Simulation summary

## 1T-platinum diselenide (P-3m1, #164)
r2SCAN+rVV10 results
volume: 21.2 Å³ per atom
lab value: volume = 20.18 Å³/atom (diffraction)

## AlGa2InP4 (P-42m, #111)
r2SCAN meta-GGA results
volume: 21.6 Å³ per atom

## Ga5InB2Sb8 (R3m, #160)
HISS+SOC results
volume: 26.3 Å³ per atom

## antiperovskite Mg3NBi, at 15 GPa
DFT (PBEsol) results
volume: 14.7 Å³ per atom

## TaZrP (P-62m, #189)
r2SCAN meta-GGA results
volume: 16.9 Å³ per atom

## RhNaSSe (R3m, #160)
PET-OMAD-S (machine-learned potential) results
volume: 18.8 Å³ per atom

## Hf2N2S (P63/mmc, #194)
r2SCAN meta-GGA results
volume: 14.2 Å³ per atom

## Au2V3Zr3 (R32, #155)
r2SCAN meta-GGA results
volume: 17.6 Å³ per atom